First-principles data

ordered Ge$_{0.125}$Si$_{0.875}$ in Pmm2, under +4.5% shear between [100] and [010] by r²SCAN => lowest optical-branch frequency at the BZ center (negative for an imaginary mode) 116.0 cm⁻¹
ZrTaSi$_2$ in Pmc2$_1$ by PET-MAD-S 1.6 (machine-learned potential) => formation enthalpy -0.72 eV atom⁻¹
HfSiC$_2$ in P6$_3$mc by GGA-PBE (remark: without LO-TO splitting) => highest-frequency Γ mode without LO–TO splitting 799 cm⁻¹
β-Fe2PO5 in I41/amd, +2% biaxial strain in the (001) plane, other dimensions held by GGA-PBEsol => average DOS within approximately ±0.4 eV of the Fermi level 0.314 states/eV per atom, maximum local spin moment 3.730 Bohr magnetons, E(ε) − E(0) 10.89 meV/atom, avg. in-plane stress (+ = tension) 7.960 GPa [measured: unstrained Fe2PO5 (Pnma): ordered moment = 4.22 μB (for Fe, the larger of two iron sites, at 12.1 K)]